| formula | symmetry | case | functional | remark | calculated VBM–CBM gap [eV] | expt. |
|---|---|---|---|---|---|---|
| Al$_{4}$Ag$_{3}$ | C2/m | (100) face, thickness t = 5.7 Å | PBEsol | - | 0.00 | - |
| PbSnS$_{2}$ | P4/mmm | - | LAK | - | 0.00 | PbSnS2 (Pnma): optical gap = 1.05 eV |
| In$_{2}$TeS | Pmn2$_{1}$ | - | HSE06@PBE | - | 0.69 | - |
| Al$_{2}$GaInP$_{4}$ | R3m | (11$\bar{2}$0) face, thickness t = 3.9 Å | HSE06+D3(BJ) | - | 2.76 | - |
| Pb2Si4C5Ge | Cm | - | LAK | - | 0.00 | - |
| SiS$_{2}$ | P4$_{2}$/nmc | two-dimensional (2D) nanosheet, number of layers: 2 | rSCAN | - | 1.97 | - |
| MnBa$_{2}$O$_{3}$ | C2/c | - | HSE03 | not the ground state | 2.36 | - |
| Sb$_{4}$S$_{3}$Se$_{3}$ | Pm | two-dimensional (2D) nanosheet, number of layers: 2 | HSE06+D3(BJ) | - | 1.48 | Sb4S3Se3 (alloy, Pnma): band gap = 1.33 eV (nanostructure, optical absorption) |
| Cd$_{2}$SeTe | R3m | (11$\bar{2}$0) face, thickness t = 8.9 Å | LDA | - | 1.33 | - |
| Ga2Cu | - | (110) film, about 10 Å thick, with Pt for the outermost Ga | SCAN | - | 0.00 | - |
| diamond cubic Si | Fd$\bar{3}$m | (111) face, 15.8 Å layer with hydrogen surface passivation | HSEsol | - | 1.48 | bulk Si (adamantine, Fd-3m): band gap = 1.12 eV (300 K) |
| cubic spinel In$_{2}$CdO$_{4}$ | - | - | HSE06@PBE | - | 2.26 | - |
| PdFeSi$_{2}$ | P2$_{1}$ | (100) face, thickness t = 13.9 Å | PBE | doubtful | 0.00 | - |
| GaS | - | two-dimensional (2D) nanosheet | HSE06 | - | 3.26 | - |
| TiO$_{2}$ | P4$_{2}$/nmc | - | MS2 | - | 2.86 | TiO2 (phase not stated): band gap = 3.0 eV (bulk) |
| rocksalt PbTe | Fm$\bar{3}$m | (001) face, thickness t = 6.4 Å | HSE06@PBE | - | 1.50 | bulk PbTe (Fm-3m): band gap = 0.3 eV (298 K) |